Computed values

| Compound | Symmetry | System | Functional | Atomic volume [A^3/atom] | expt. |
|---|---|---|---|---|---|
| GaAl5As6 | C222 | - | PET-OMAD-S (machine-learned potential) | 23 | - |
| orthorhombic B1 Ga1 In2 P3 Sb1 | Amm2 | - | PBEsol | 22 | - |
| tetragonal P2 Pt1 Si1 | P$\bar{4}$m2 | - | LDA | 18 | - |
| cubic Au1 Hf2 Mo1 | Fm$\bar{3}$m | - | HSE06 | 19 | - |
| tetragonal Cr1 Ta5 | P4/mmm | - | MS-PBEl | 17 | - |
| orthorhombic Br3 F1 | Cmc2$_1$ | under 4 GPa | HSE06+D3 | 23 | - |
| tetragonal Sc4 Se3 Si1 | I4/mmm | -2% strain applied along the [100] axis | PBEsol | 19 | - |
| tetragonal In2 Nb1 Zn1 | P4/mmm | - | r2SCAN | 19 | - |
| rhombohedral Al1 Pt3 Sc2 | R$\bar{3}$m | - | r2SCAN+D3(BJ) | 17 | - |
| B2 FeV | - | biaxially strained by -2% in the (001) plane | LDA | 11 | unstrained FeV (Pm-3m): volume 12.32 Å³/atom (diffraction) |
| scheelite-type calcium molybdate | - | - | MACE-MPA-0 (machine-learned potential) | 14 | volume 12.99 Å³/atom (298 K, diffraction) |
| MgPd4Zn2Ga | P4/mmm | - | BLYP | 16 | - |
| VW2N3 | Cm | - | PBEsol | 10 | - |
| rhombohedral In4 P1 Sb3 | R3m | - | r2SCAN | 33 | - |
| SrCoO6I | P312 | - | LDA+U | 13 | - |
| cubic titanium disulfide | Fd$\bar{3}$m | biaxially strained by -1.5% in the (110) plane | PET-MAD-S 1.6+D3(BJ) (machine-learned potential) | 19 | unstrained TiS2 (C2/m): volume 39.12 Å³/atom (diffraction) |
| rhombohedral Ge1 Sc2 Te1 | R3m | - | PET-OMat-S (machine-learned potential) | 24 | - |
| cubic As1 Ni1 Sc1 | F$\bar{4}$3m | - | LDA | 15 | - |
| tetragonal La1 Ni1 Pd1 Ti2 | I4mm | - | MACE-MPA-0 (machine-learned potential) | 20 | - |
| trigonal Ba1 Ga1 Sb1 | P3m1 | - | r2SCAN | 32 | - |
| tetragonal Al2 In1 Mn1 | I4/mmm | - | SevenNet-0 (machine-learned potential) | 17 | - |
| RbMgCl3 | Pm-3m | - | r2SCAN | 25 | RbMgCl3 (P63/mmc): volume 25.54 Å³/atom (diffraction) |
| hexagonal LaSeF (lanthanum fluoride selenide) | P6$_3$/mmc | - | r2SCAN | 21 | - |
| orthorhombic Pd5 V1 | Cmmm | - | HSE06 | 15 | - |
| cubic Au2 Si1 | Fm$\bar{3}$m | - | PET-MAD-S 1.6 (machine-learned potential) | 18 | - |
| rhombohedral Ge2 N8 Si1 Sn3 | R3m | - | PET-OMat-S (machine-learned potential) | 12 | - |
| tetragonal Ag1 Ga4 Rh6 Zn1 | I4/mmm | - | HSE06 | 14 | - |
| rhombohedral S4 Te1 Zn5 | R3m | under 3 GPa | r2SCAN | 20 | - |
| Al5N2As3 | Imm2 | - | HSE06 | 17 | - |
| monoclinic Hf1 Se1 Te1 | C2/m | biaxially strained by -0.75% in the (100) plane | rVV10 | 29 | - |
| CaZr2Ir2 | I4/mmm | - | r2SCAN+rVV10 | 22 | - |
| NiCu2Al | P4/mmm | - | r2SCAN+rVV10 | 12 | - |